Calculated properties

With r2SCAN, we obtain for monoclinic Ga5N2P2As (C2) (Imm2 order) a volume of 17 Å³ per atom. With HSE06, we obtain for orthorhombic ordered In0.6Ga0.4P0.6Sb0.4 (Imm2) (on the lattice of In3Ga2As3Sb2) a calculated smallest direct gap of 0.163 eV. Calculations on tetragonal MgLuAg2 (P4/mmm) with PET-OMat-S (machine-learned potential) yield a lowest optical phonon at the zone centre (negative if imaginary) of 83.74 cm⁻¹. Calculations on tetragonal ordered NiMoSi1.5Ge0.5 (P4mm) with HSE06 yield a volume of 13 Å³ per atom. Calculations on Cd2Mn2SeTe3 (P3m1) with MACE-MPA-0 (machine-learned potential) yield a shear modulus (Hill average) of 12.58 GPa, a Young's modulus (Hill average) of 33.97 GPa, an elastic constant C11 of 57.95 GPa, an elastic constant C12 of 33.01 GPa, an elastic constant C13 of 24.57 GPa and an elastic constant C33 of 60.60 GPa. Experiment gives AgNCO (R-3) a volume of 16.27 Å³/atom (diffraction). With r2SCAN+D3(BJ), we obtain for trigonal silver fulminate (AgNCO) (R-3) a volume of 16 Å³ per atom. With PBEsol, we obtain for monoclinic ordered ZnTe0.25S0.25Se0.5 (Cm) a mean electron mass of 0.11 electron masses. Calculations on trigonal K2BaMnV2O8 (P-3m1) (+1% biaxial strain in the (11-20) plane) with HSE12 yield a net moment of 0.4 μB per atom. With PBEsol, we obtain for Nb2CoZn (P4/mmm) a lowest optical phonon at the zone centre (negative if imaginary) of 135.7 cm⁻¹. With PBEsol, we obtain for orthorhombic RhSn2 (Pnma) (+5.4% shear strain between [001] and [100]) a density of states within about 0.4 eV of the Fermi level of 0.474 states/eV per atom, an energy relative to the unstrained cell of 7.842 meV/atom and a shear stress of 2.287 GPa. With LDA, we obtain for tetragonal CaTiPb2O6 (P4mm) (on the lattice of BaTiPb2O6) a calculated band gap of 0.3 eV. Calculations on MgIrRuCoC (Pmmm) with OFR2 yield an energy of formation of 0.0 eV per atom. With HISS, we obtain for rhombohedral SrCa3Pt2Pd (R3m) (R3m order with 50% unlike pairs) a calculated band gap of 0.0 eV. Calculations on trigonal Pb5SnS3Te3 (P3m1) (+2.4% uniaxial strain along [0001]) with PET-OMAD-S (machine-learned potential) yield a volume of 29 Å³ per atom. With r2SCAN, we obtain for hexagonal SrAuNi4 (P-6m2) a net moment of 0.3 μB per atom. Calculations on monoclinic Al2Ti2O7 (C2/c) (at 6 GPa) with r2SCAN (remark: doubtful) yield a hole mass (harmonic mean over directions) of 2.916 m_e.